Ga3AlPAs3 (P3m1) (+2% biaxial strain in the (0001) plane) was studied in DFT-HSE06 (remark: without LO-TO splitting), where its highest Γ-point phonon frequency equals 378 cm⁻¹. chalcopyrite CuAlS₂ was studied in DFT-r2SCAN (remark: without LO-TO splitting), where its highest Γ-point phonon frequency equals 445 cm⁻¹. When it is measured, the highest zone-centre phonon is 446 cm⁻¹ (single crystal, 300 K, Raman scattering). Within SevenNet-l3i5 (machine-learned potential), AgRuGa (Pmmm) (remark: without LO-TO splitting) is found to have a highest Γ-point phonon frequency of 304 cm⁻¹. Cu₂CdGeTe₄ (I4̄2m) was studied in PET-OMat-S+D3(BJ) (machine-learned potential) (remark: without LO-TO splitting), where its highest Γ-point phonon frequency equals 228 cm⁻¹. B₃AlP₃As (Amm2) was studied in MACE-MPA-0 (machine-learned potential) (remark: without LO-TO splitting), where its highest Γ-point phonon frequency equals 534 cm⁻¹. Sc₃N₂ (R3̄m) was studied in DFT-HSE06 (remark: without LO-TO splitting), where its highest Γ-point phonon frequency equals 538 cm⁻¹. Within WC, NiO (P42/mmc) (remark: without LO-TO splitting) is found to have a highest Γ-point phonon frequency of 669 cm⁻¹. In the lab, NiO (R-3m) shows a highest zone-centre phonon of 398.6 cm⁻¹ (295 K, infrared reflectivity). Within GAM, InGa₅P₃Sb₃ (P3m1) (remark: doubtful: differences from other cells or methods may come from unequal k-meshes, smearings or other settings; without LO-TO splitting) is found to have a highest Γ-point phonon frequency of 339 cm⁻¹. Within DFT-HSE06, Al₂PtPd (P4/mmm) (remark: without LO-TO splitting) is found to have a highest Γ-point phonon frequency of 334 cm⁻¹. Within DFT-PBEsol, CaCo2SiPb (I4mm) (remark: without LO-TO splitting) is found to have a highest Γ-point phonon frequency of 416 cm⁻¹. HfSnTe4 (C2/m) was studied in rVV10 (remark: without LO-TO splitting), where its highest Γ-point phonon frequency equals 156 cm⁻¹. HfSSe (P3̄m1) was studied in HSE06+D3(BJ) (remark: without LO-TO splitting), where its highest Γ-point phonon frequency equals 336 cm⁻¹. Within DFT-r2SCAN, ScBiSbInO₆ (R3) (under 4 GPa pressure) (remark: without LO-TO splitting) is found to have a highest Γ-point phonon frequency of 692 cm⁻¹. Within DFT-PBEsol, BSi₂As (I4̄2d) (biaxial ε∥ = +0.75%, (001) plane) (remark: without LO-TO splitting) is found to have a highest Γ-point phonon frequency of 734 cm⁻¹. Kr (P6₃/mmc) was studied in DFT (LDA) (remark: without LO-TO splitting), where its highest Γ-point phonon frequency equals 68 cm⁻¹. HfCuSn (P6₃mc) (+2% strain applied along the [11̄00] axis) was studied in DFT-r2SCAN (remark: without LO-TO splitting), where its highest Γ-point phonon frequency equals 206 cm⁻¹. ScLu3Zr2 (P-62m) was studied in DFT-PBEsol (remark: without LO-TO splitting), where its highest Γ-point phonon frequency equals 173 cm⁻¹. Within PET-OMat-S (machine-learned potential), Nb₆Cu₃Ag (Amm2) (biaxial ε∥ = -1.5%, (010) plane) (remark: without LO-TO splitting) is found to have a highest Γ-point phonon frequency of 247 cm⁻¹. Ga₄NPAs₂ (Amm2) was studied in DFT-r2SCAN (remark: without LO-TO splitting), where its highest Γ-point phonon frequency equals 485 cm⁻¹. Sn2PtS6 (P-3m1) (on the lattice of Sn2PtSe6) was studied in rev-vdW-DF2 (remark: without LO-TO splitting), where its highest Γ-point phonon frequency equals 306 cm⁻¹. Within DFT-PBEsol, MgPb3Sn2Se6 (P3m1) (+1.8% shear strain between [11-20] and [1-100]) (remark: without LO-TO splitting) is found to have a highest Γ-point phonon frequency of 231 cm⁻¹. Within DFT-HSE06, YCo₄Ga (F4̄3m) (remark: without LO-TO splitting) is found to have a highest Γ-point phonon frequency of 307 cm⁻¹. MgB₂C₂ (Pnnm) (under 5 GPa pressure) was studied in DFT-r2SCAN (remark: without LO-TO splitting), where its highest Γ-point phonon frequency equals 1189 cm⁻¹. Mg2Cd4S3Se3 (P3m1) was studied in DFT-r2SCAN (remark: without LO-TO splitting), where its highest Γ-point phonon frequency equals 367 cm⁻¹.